Calculated properties

At the HSE06+BSE level, Sr2Sc3InO8 [Cm, #8] (+2.25% biaxial strain in the (100) plane) shows an exciton binding energy (lowest direct state) of 0.546 eV and a refractive index n at 589 nm with electron-hole interaction of 2.127.
According to HSE06+BSE, BaSnF6 [Fm-3m, #225] (+1.6% biaxial strain in the (001) plane) has an exciton binding energy (lowest direct state) of 3.381 eV, a first bright exciton energy EX of 5.423 eV and a refractive index n at 589 nm with electron-hole interaction of 1.416.
According to HSE06+BSE, RbAuS [Cmcm, #63] has an exciton binding energy (lowest direct state) of 0.580 eV.
At the HSE06+BSE level, A-type La2O3 (remark: doubtful) shows an exciton binding energy (lowest direct state) of 0.490 eV and a refractive index n at 589 nm with electron-hole interaction of 2.210. When it is measured, the refractive index is 2.03 (at 589 nm).
According to HSE06+BSE, Rb4TlF5 [I4, #79] has an exciton binding energy (lowest direct state) of 1.647 eV, a first bright exciton energy EX of 4.263 eV and a refractive index n at 589 nm with electron-hole interaction of 1.718.
According to HSE06+BSE, SrZrAs2O8 [C2/m, #12] has an exciton binding energy (lowest direct state) of 0.882 eV, a first bright exciton energy EX of 4.606 eV and a refractive index n at 589 nm with electron-hole interaction of 1.875.
According to HSE06+BSE, AlNbO4 [Cmmm, #65] (+1.5% uniaxial strain along [100]) has an exciton binding energy (lowest direct state) of 0.555 eV.
At the HSE06+BSE level, NaCaLuH6 [P-6, #174] (remark: doubtful) shows an exciton binding energy (lowest direct state) of 0.493 eV, a first bright exciton energy EX of 4.232 eV and a refractive index n at 589 nm with electron-hole interaction of 2.342.
According to HSE06+BSE, Rb2ZnCl4 [I4/mmm, #139] has an exciton binding energy (lowest direct state) of 0.862 eV, a first bright exciton energy EX of 4.290 eV and a refractive index n at 589 nm with electron-hole interaction of 1.849.
At the HSE06+BSE level, CsAuO2 [C2/m, #12] shows an exciton binding energy (lowest direct state) of 1.743 eV.
According to HSE06+BSE, Cs2CN2 [C2/m, #12] has an exciton binding energy (lowest direct state) of 0.731 eV and a refractive index n at 589 nm with electron-hole interaction of 1.965.
According to HSE06+BSE, HfTiO4 [C2/m] has an exciton binding energy (lowest direct state) of 0.649 eV, a first bright exciton energy EX of 3.982 eV and a refractive index n at 589 nm with electron-hole interaction of 2.299. As measured, HfTiO4 (orthorhombic, Pbcn) has a refractive index of 2.08 (film, at 550 nm, as deposited, XPS Hf:Ti 0.48:0.52).
At the HSE06+BSE level, LuAlTa2O8 [Imm2, #44] (remark: doubtful) shows an exciton binding energy (lowest direct state) of 0.489 eV and a refractive index n at 589 nm with electron-hole interaction of 2.243.
According to HSE06+BSE, InB3N4 [P-43m] has an exciton binding energy (lowest direct state) of 0.271 eV and a refractive index n at 589 nm with electron-hole interaction of 2.379.
At the HSE06+BSE level, Cs2PbSe2O8 [R-3m] shows an exciton binding energy (lowest direct state) of 1.737 eV, a first bright exciton energy EX of 3.892 eV and a refractive index n at 589 nm with electron-hole interaction of 1.902.
According to HSE06+BSE, BNbO4 [F-43m] (+2% biaxial strain in the (001) plane) has an exciton binding energy (lowest direct state) of 2.064 eV, a first bright exciton energy EX of 4.149 eV and a refractive index n at 589 nm with electron-hole interaction of 1.769.
According to HSE06+BSE, LaAgMo2O8 [I-4, #82] (at 15 GPa) (remark: doubtful) has an exciton binding energy (lowest direct state) of 0.509 eV, a first bright exciton energy EX of 2.861 eV and a refractive index n at 589 nm with electron-hole interaction of 2.496.
According to HSE06+BSE, SiH4 [C2/c, #15] (at 8 GPa) has an exciton binding energy (lowest direct state) of 0.519 eV, a first bright exciton energy EX of 5.628 eV and a refractive index n at 589 nm with electron-hole interaction of 2.147.
According to HSE06+BSE, Cs2RbAlF6 [R-3] (on the lattice of Cs2RbRhF6) has an exciton binding energy (lowest direct state) of 1.496 eV and a refractive index n at 589 nm with electron-hole interaction of 1.507.
According to G0W0+BSE, Na2MgHgF6 [R3, #146] has an exciton binding energy (lowest direct state) of 2.190 eV, a first bright exciton energy EX of 4.839 eV and a refractive index n at 589 nm with electron-hole interaction of 1.486.
At the HSE06+BSE level, LiO [P42/mnm, #136] (at 10 GPa) shows an exciton binding energy (lowest direct state) of 3.755 eV.
According to HSE06+BSE, CaO (+1.6% uniaxial strain along [110], other dimensions held) has an exciton binding energy (lowest direct state) of 0.481 eV, a first bright exciton energy EX of 5.156 eV and a refractive index n at 589 nm with electron-hole interaction of 2.018. Experiment gives unstrained CaO (Fm-3m) a refractive index of 1.837 (at 600 nm).
According to HSE06+BSE, NaHf2N3 [P-3m1, #164] has an exciton binding energy (lowest direct state) of 0.277 eV, a first bright exciton energy EX of 3.452 eV and a refractive index n at 589 nm with electron-hole interaction of 2.856.
According to G0W0+BSE, hexagonal BN (+2.4% shear strain between [11-20] and [0001]) has an exciton binding energy (lowest direct state) of 0.778 eV, a first bright exciton energy EX of 5.719 eV and a refractive index n at 589 nm with electron-hole interaction of 2.103. As measured, unstrained BN (hBN, P63/mmc) has an exciton binding energy of 0.149 eV (single crystal, optical absorption and cathodoluminescence). As measured, unstrained BN (hexagonal (graphite-like), P63/mmc) has a refractive index of 1.8 (300 K, infrared).
According to HSE06+BSE, CaNbSbO6 [Cm, #8] has an exciton binding energy (lowest direct state) of 1.137 eV, a first bright exciton energy EX of 3.469 eV and a refractive index n at 589 nm with electron-hole interaction of 2.024.
At the HSE06+BSE level, MgLa2HfO6 [R3, #146] (remark: doubtful) shows an exciton binding energy (lowest direct state) of 0.731 eV, a first bright exciton energy EX of 5.744 eV and a refractive index n at 589 nm with electron-hole interaction of 2.150.
According to HSE06+BSE, SrO3 [Aea2, #41] (on the lattice of CaO3) has an exciton binding energy (lowest direct state) of 2.234 eV.
According to HSE06+BSE, anatase (TiO2) has an exciton binding energy (lowest direct state) of 0.329 eV, a first bright exciton energy EX of 3.632 eV and a refractive index n at 589 nm with electron-hole interaction of 2.560. Experiment gives TiO2 (I41/amd) a refractive index of 2.6 (anatase, at 589 nm, single value). Experiment gives TiO2 (I41/amd) an exciton binding of 0.18 eV (for the direct exciton, relative to the direct gap, at 20 K, by photoemission and ellipsometry, on an n-doped single crystal).
At the HSE06+BSE level, SrTiO3 [R-3] shows an exciton binding energy (lowest direct state) of 1.046 eV, a first bright exciton energy EX of 4.426 eV and a refractive index n at 589 nm with electron-hole interaction of 2.182. When SrTiO3 (Pm-3m) is measured, the refractive index is 2.49 (average index).
At the HSE06+BSE level, LuScV2O8 [I-4m2, #119] (remark: doubtful) shows an exciton binding energy (lowest direct state) of 0.757 eV and a refractive index n at 589 nm with electron-hole interaction of 2.241.
At the HSE06+BSE level, CaGeF6 [Fm-3m, #225] shows an exciton binding energy (lowest direct state) of 3.157 eV, a first bright exciton energy EX of 6.564 eV and a refractive index n at 589 nm with electron-hole interaction of 1.434.
At the HSE06+BSE level, MgSeO4 [I-4] (-1.5% biaxial strain in the (001) plane) shows an exciton binding energy (lowest direct state) of 2.947 eV, a first bright exciton energy EX of 4.727 eV and a refractive index n at 589 nm with electron-hole interaction of 1.572.